First-principles data

Calculations on Rb$_3$Ce$_2$ScSe$_6$ (space group C2/m) with r2SCAN+rVV10 yield a volume of 31.0 Å³ per atom.

Calculations on Na$_2$Cr$_2$O$_7$ (space group P-1) with r²SCAN yield a volume of 14.2 Å³ per atom. In the lab, Na2Cr2O7 (P-1) shows a volume of 14.51 Å³/atom (diffraction).

Calculations on Nb9Pt4Ge (space group I4/mcm) with r²SCAN yield a volume of 16.9 Å³ per atom.

Calculations on Cs$_6$PoO$_6$ (space group R-3) with r²SCAN yield a volume of 24.8 Å³ per atom.

With r²SCAN, we obtain for La$_2$IrPdGe$_4$ (space group Amm2) a volume of 21.0 Å³ per atom.

With r²SCAN, we obtain for ScPtP (space group P21/m) a volume of 15.7 Å³ per atom.

With r²SCAN, we obtain for KCd$_2$GaO$_4$ (space group I-42m) a volume of 14.8 Å³ per atom.

With r²SCAN, we obtain for La$_3$Co$_7$Al$_2$ (space group R-3m) a volume of 16.3 Å³ per atom.